Computed values

formula, symmetry, system, method, calculated min. direct gap [eV], expt.
trigonal Sc2Ge2S5, P-3m1, -, DFT-HSE06, 1.377, -
(010)-oriented monoclinic Cd3ZnSSe3 surface, Cm, 8.3 Å thick, DFT-PBEsol, 1.709, -
AlSb, F-43m, "(110) surface, 11.0 Å film", DFT-r2SCAN, 1.455, "bulk AlSb (zincblende, F-43m): smallest direct gap 2.3 eV (295 K, critical point E0, electroreflectance)"
CdPbSeTe, P3m1, "(11-20) surface, 9.2 Å film", DFT-PBE, 1.545, -
monoclinic GeSiO4, P2_1, -, HSE06@PBE, 6.084, -
trigonal MoSTe, P-3m1, "2D form, 1-layer slab", HSE06@PBE, 2.099, -
rhombohedral AlGaMgO4, R3m, -, MS2, 3.229, -
rhombohedral GeBi2Te4, R-3m, "2D form, 1-layer slab", LDA (VWN), 1.066, bulk GeBi2Te4 (R-3m): band gap 0.23 eV
SiO2, C2221, -, HSE06@PBE, 7.517, "SiO2 (P42/mnm): optical gap 8.75 eV (single crystal, 290 K, optical absorption threshold)"
Ba2SnO4, -, "(001) film, about 13 Å thick", DFT-PBEsol, 2.554, -
BaCl2, -, "(001) film, about 9 Å thick, with F for the outermost Cl", DFT-HSE06, 5.996, -
(11-20)-oriented hexagonal cadmium(II) telluride surface, P6_3mc, 9.2 Å thick, DFT-PBE, 1.717, "CdTe (P63mc): band gap 1.47 eV (film, UV-Vis absorption)"